Q: What does r²SCANh give for YGa15Al16As32 [I-42m]?
A: The V/N is 23.0 Å³ per atom.

Q: What does r²SCAN give for Zr7NbPd16Ga8 [Fm-3m, No. 225]?
A: The V/N is 16.4 Å³ per atom.

Q: What does r²SCAN+U give for MnSc2O4 [Fd-3m, No. 227]?
A: The V/N is 12.3 Å³ per atom.

Q: What does r²SCAN give for CeRh2As2 [P4/nmm, No. 129]?
A: The V/N is 18.3 Å³ per atom.

Task: estimate the r²SCAN+rVV10 result for cobalt monoboride (CoB) [Pnma, No. 62].
Answer: V/N 7.5 Å³ per atom
Experimentally, CoB (Pnma) has a volume of 7.86 Å³/atom (diffraction).

Task: estimate the r²SCAN result for In7OsAs8S32 [C2, No. 5].
Answer: V/N 26.3 Å³ per atom

Q: What does r²SCAN+rVV10 give for MgTe [F-43m]?
A: The V/N is 33.4 Å³ per atom.
Measurements on MgTe (P63mc) find a volume of 33.00 Å³/atom (diffraction).

Q: What does HSE06 give for Ga2GeO5 [Cmcm, No. 63]?
A: The V/N is 10.7 Å³ per atom.

Task: estimate the r²SCAN result for Gd3RuO7 [Cmc2_1, No. 36].
Answer: V/N 13.2 Å³ per atom
When Gd3RuO7 (Cmcm) is measured, the volume is 13.11 Å³/atom (diffraction).

Q: What does r²SCAN give for Mn5Fe [P4/mmm]?
A: The V/N is 13.9 Å³ per atom.

Q: What does r²SCAN give for YAlTeO6 [P-31c, No. 163]?
A: The V/N is 11.9 Å³ per atom.

Q: What does r²SCAN give for B [Pnnm]?
A: The V/N is 7.0 Å³ per atom.
Experiment gives B (R-3m) a volume of 7.32 Å³/atom (diffraction).

Q: What does r²SCAN+rVV10 give for rhodium monotelluride (RhTe) [P6_3/mmc, No. 194]?
A: The V/N is 19.7 Å³ per atom.
When it is measured, the volume is 19.51 Å³/atom (diffraction).

Task: estimate the r²SCAN+rVV10 result for Tl2SiSe3 [P-1, No. 2].
Answer: V/N 28.5 Å³ per atom

Q: What does r²SCAN give for LaBi3S6 [P2_1/m, No. 11]?
A: The V/N is 25.2 Å³ per atom.

Task: estimate the HSE06 result for La3YO6 [Ia-3, No. 206].
Answer: V/N 17.4 Å³ per atom

Task: estimate the r²SCAN+U result for Mn2GaSbO6 [R3, No. 146].
Answer: V/N 11.3 Å³ per atom

Task: estimate the r²SCAN result for Tb2PbTe [I4_1/amd, No. 141].
Answer: V/N 30.5 Å³ per atom

Q: What does HSEsol give for Cs16Cu16PoSe15 [Fmm2, No. 42]?
A: The V/N is 33.0 Å³ per atom.

Q: What does r²SCAN give for holmium vanadate (HoVO4) [I4_1/amd, No. 141]?
A: The V/N is 13.1 Å³ per atom.
Experimentally, HoVO4 (I41/amd) has a volume of 12.98 Å³/atom (diffraction).

Q: What does r²SCAN give for beta′-AgZn [Pm-3m]?
A: The V/N is 15.5 Å³ per atom.
Experimentally, AgZn (Pm-3m) has a volume of 15.72 Å³/atom (diffraction).

Q: What does r²SCAN+rVV10 give for CuIn31Sn16Se16 [P2, No. 3]?
A: The V/N is 32.0 Å³ per atom.

Task: estimate the r²SCAN result for Li2BaSiSe4 [I-42m].
Answer: V/N 25.3 Å³ per atom

Q: What does HSE06+D3 give for GaAlSb2 [R3m, No. 160]?
A: The V/N is 27.9 Å³ per atom.

Q: What does PBEsol give for W5Si3 [I4/mcm]?
A: The V/N is 14.2 Å³ per atom.

Task: estimate the HSE06 result for K2HgSnTe4 [I-42m, No. 121].
Answer: V/N 35.5 Å³ per atom

Q: What does r²SCAN give for Zr5Te [C2/m, No. 12]?
A: The V/N is 22.9 Å³ per atom.

Task: estimate the r²SCAN result for SrNi3 [R-3m, No. 166].
Answer: V/N 15.4 Å³ per atom

Q: What does PBEsol give for Ba2Nb5O9 [P4/mmm]?
A: The V/N is 13.1 Å³ per atom.
When it is measured, the volume is 13.29 Å³/atom (diffraction).

Q: What does r²SCAN give for GaAl(PO4)2 [C2]?
A: The V/N is 14.2 Å³ per atom.

Q: What does r²SCAN give for YTa3O9 [P21]?
A: The V/N is 12.4 Å³ per atom.

Q: What does r²SCAN give for NpMgPd6 [P4/mmm]?
A: The V/N is 16.4 Å³ per atom.